First-principles data

r2SCAN predicts that CeRh2Si (No. 63) has a volume per atom of 18.2 Å³ per atom. Experiment gives it a volume of 18.22 Å³/atom (diffraction).

PBEsol predicts that ZrTiAl (No. 194) has a computed electronic band gap of 0.00 eV.

r2SCAN+rVV10 predicts that K5I4Br (No. 12) has a volume per atom of 41.3 Å³ per atom.

r2SCAN+rVV10 predicts that RhI2Br (No. 12) has a formation energy from the elements of -0.42 eV per atom.

r2SCAN+rVV10 predicts that Pb3Bi2Te6 (No. 166) has a formation energy from the elements of -0.39 eV per atom.

r2SCAN gives ZrRe2 (No. 194) a volume per atom of 17.4 Å³ per atom.

RPBE gives MgZr2Ni2 (P4/mbm) (compare: mixture) a V_0 (RPBE) of 17.80 Å³ per atom and a RPBE formation energy of -0.383 eV per atom.

HSE06 gives Sr2Zn2ZrN4 (R-3m) a computed electronic band gap of 1.76 eV.

r2SCAN predicts that NbRhBe4 (No. 65) has a density ρ of 5.99 g cm⁻³, a cohesive energy E_c of 4.82 eV per atom and a total DOS at the Fermi energy of 0.52 per eV per atom.

r2SCAN+rVV10 gives LaAsSe (No. 11) a formation energy from the elements of -1.81 eV per atom.

r2SCAN+rVV10 predicts that AgAuCl2 (No. 12) has a net magnetization of 0.00 μ_B/atom.

r2SCAN gives V2GaSn2 (Cmce) a volume per atom of 17.5 Å³ per atom. As measured, it has a volume of 17.69 Å³/atom (diffraction).

r2SCAN+rVV10 gives mercury(II) metavanadate (No. 12) a density ρ of 6.11 g cm⁻³, an energy above the convex hull of competing phases of 6 meV/atom and a cohesive energy E_c of 5.17 eV per atom.

an optimally tuned hybrid (PBE-based) predicts that In4SnTeBr4 (Imm2) has a tuned short-range Fock exchange fraction α of 25.7 % and a quadratic spread of the Wannier function used to tune the functional of 4.06 Å².

r2SCAN+rVV10 predicts that zirconium trichloride (No. 52) has a maximum on-site magnetic moment of 0.50 μB, a magnetisation μ_0M of 0.12 T and a magnetic energy difference ΔE = E_other − E_FM (lowest-energy other order) of 0.0 meV per magnetic atom.

r2SCAN predicts that Rh3B (No. 62) has a density ρ of 11.15 g cm⁻³, an energy above the convex hull of competing phases of 31 meV/atom, a cohesive energy E_c of 5.83 eV per atom and a total DOS at the Fermi energy of 1.25 per eV per atom.